Computed values

1. CBr₃F₃Ge [C2/m], at 3 GPa: r2SCAN+D3(BJ) volume 20.0 Å³/atom
2. ordered Mg₀.₈₇₅Zn₀.₁₂₅O [R-3m]: r²SCAN hole mass (harmonic mean over directions) 1.585 m_e
3. PbCr₂MnSe₆ [R3]: MACE-MPA-0 (machine-learned potential) elastic constant C44 24.06 GPa, Poisson's ratio (Hill average) 0.324, longitudinal speed of sound in a polycrystal 3.638 km/s, transverse speed of sound in a polycrystal 1.856 km/s, elastic Debye temperature 218.3 K
4. Fe₂Sb₃ [R-3c], ε_biax = -1.5% in the (0001) plane: r2SCAN+rVV10 theoretical band gap 0.00 eV
5. Co₂NiTi [P4/mmm], at 2.5 GPa: SCAN (remark: doubtful) theoretical band gap 0.00 eV
6. InZrNbC [P-3m1]: SevenNet-l3i5 (machine-learned potential) lowest optical phonon at the zone centre (negative if imaginary) 49.26 cm⁻¹
7. Hg2Cd4S2Te3Se [Cm]: HSE theoretical band gap 0.43 eV
8. Mg2SnO3 [P2/m]: HSE onset of strong absorption (10 per μm) 1.024 eV, reflectance at 589 nm 18.06 %, refractive index at 589 nm 2.443, extinction coefficient at 589 nm 0.267, refractive index at 193 nm 1.936, extinction coefficient at 193 nm 0.994
9. InNd₂NO₃ [I4mm]: HSE theoretical band gap 2.37 eV
10. Pt₂SrAs [I-42d]: BEEF-vdW (remark: doubtful: it includes the strain energy of another functional's geometry) energy of formation -0.67 eV/atom
11. Ir5NiSi6 [C2/m]: MACE-MPA-0 (machine-learned potential) energy of formation -0.41 eV/atom
12. PbSr₂B₃P₃O₁₅ [C2]: r²SCAN (remark: doubtful) mean electron mass 2.15 m_e
13. RuTiSi [Pnma]: r²SCAN lattice constant a 6.121 Å, lattice constant b 3.977 Å, lattice constant c 7.109 Å, density 6.794 g/cm³, mean distance to the nearest neighbour 2.484 Å, shortest distance from Ru to its first shell of neighbours 2.377 Å
14. SiSb4Se7 [P-3m1]: BEEF-vdW theoretical band gap 0.39 eV
15. O [I4/mmm]: r2SCAN+D4 density of states within about 0.2 eV of the Fermi level 0.380 states/eV per atom, mean Fermi velocity 5.714 10⁵ m/s
16. NbSb6O12 [R-3]: SevenNet-l3i5 (machine-learned potential) energy of formation -1.51 eV/atom
17. Ca4HgTe4S [Immm]: GW (G0W0 from r2SCAN) theoretical band gap 1.05 eV
18. AlTlPAs [Pmm2]: r²SCAN mean electron mass 0.05 m_e
19. Ta [Im-3m], ε_biax = -0.5% in the (111) plane: r²SCAN lattice constant a 3.299 Å, density 16.73 g/cm³, mean distance to the nearest neighbour 2.851 Å, shortest distance from Ta to its first shell of neighbours 2.851 Å, longest distance from Ta to its first shell of neighbours 2.877 Å, strain normal to the (111) plane 0.520 %; vs experimental value: unstrained Ta (Im-3m): density 16600 kg/m³, or 16.6 g/cm³ (at STP); unstrained Ta (bcc, Im-3m): a = 3.296 Å
20. Rh3Cu2Ag2 [Amm2]: r²SCAN volume 14.2 Å³/atom
21. GaAlMo₄W₂ [P1]: SevenNet-0 (machine-learned potential) transverse speed of sound in a polycrystal 2.783 km/s, elastic Debye temperature 373.4 K
22. NpSe [Fm-3m]: HSE net moment 2.11 μB/atom
23. BiOF [R-3m], +4.5% shear strain between [1-100] and [0001]: HSE06+D3 theoretical smallest direct gap 4.465 eV, energy relative to the unstrained cell 3.348 meV/atom, shear stress 1.512 GPa; vs experimental value: unstrained BiOF (P4/nmm): band gap 3.93 eV (powder, diffuse reflectance)
24. ordered Mg₀.₅Zn₀.₅O [C2/m], under biaxial strain of +3% in the (001) plane, other dimensions fixed: r²SCAN mean electron mass 0.28 m_e